DFT results

We ran r²SCAN+rVV10 on ordered CaAg2Sn1.5Ge0.5Cl8 in P1 and found that its mean atomic volume is 27 A^3/atom.

We ran r2SCAN on Ta4AlC3 in P63/mmc and found that its mean atomic volume is 13 A^3/atom. Measurements on it find a volume of 12.64 Å³/atom (293 K, diffraction).